[PET-OMat-S (machine-learned potential)] CuAu-ordered copper indium sulfide (space group P-4m2), -1% uniaxial strain along [110]: atomic volume = 21.7 Å³ per atom [observed: unstrained CuInS2 (I-42d): volume 21.20 Å³/atom (diffraction)]
[GGA-PBEsol] ZrPd2Cu (space group I4/mmm), -1.5% biaxial strain in the (110) plane: atomic volume = 14.9 Å³ per atom
[AM05] scheelite-type calcium selenate: atomic volume = 12.6 Å³ per atom
[r²SCAN] LaB4C4 (space group P-6m2): atomic volume = 13.0 Å³ per atom
[GGA-PBEsol] V2AlB2 (space group Cmmm): atomic volume = 10.1 Å³ per atom
[HSE06+D3] C12H12S4 (space group C2/m), at 4.5 GPa: atomic volume = 9.3 Å³ per atom
[PET-OMat-S (machine-learned potential)] Ba2LaCoO6 (space group Fm-3m): atomic volume = 15.0 Å³ per atom
[r²SCAN] Cu2SnTe3 (space group Imm2), +0.5% biaxial strain in the (010) plane: atomic volume = 28.9 Å³ per atom
[r2SCAN+rVV10] cubic germanium selenide: atomic volume = 21.8 Å³ per atom [observed: GeSe (Pnma): volume 22.91 Å³/atom (diffraction)]
[optPBE-vdW] C12H4F4Cl2O2 (space group P-1): atomic volume = 12.6 Å³ per atom
[r²SCAN] MgCoMn2B (space group P4/mmm): atomic volume = 13.1 Å³ per atom
[r²SCAN] chalcopyrite cadmium tin arsenide, +0.75% biaxial strain in the (110) plane: atomic volume = 28.7 Å³ per atom